- orthorhombic VHfTaC3 in Imm2, No. 44: r2SCAN lattice constant a 3.134 Å, lattice constant b 4.450 Å, lattice constant c 9.364 Å, density 11.35 g/cm³, mean distance to the nearest neighbour 2.187 Å
- orthorhombic NbAl in Cmmm, No. 65: r2SCAN lattice constant a 3.736 Å, lattice constant b 4.223 Å, lattice constant c 4.220 Å, density 5.980 g/cm³, mean distance to the nearest neighbour 2.818 Å
- Sb2Se2Te in R3m: rev-vdW-DF2 lattice constant a 4.151 Å, lattice constant c 29.10 Å, density 6.071 g/cm³, mean distance to the nearest neighbour 2.932 Å, shortest distance from Sb to its first shell of neighbours 2.845 Å, longest distance from Sb to its first shell of neighbours 3.042 Å; vs measured: a = 4.112, c = 29.495 Å (diffraction)
- AgCuHgSnTe4 in I-4: r2SCAN lattice constant a 6.404 Å, lattice constant c 12.50 Å, density 6.484 g/cm³, mean distance to the nearest neighbour 2.662 Å, shortest distance from Ag to its first shell of neighbours 2.780 Å, longest distance from Ag to its first shell of neighbours 2.780 Å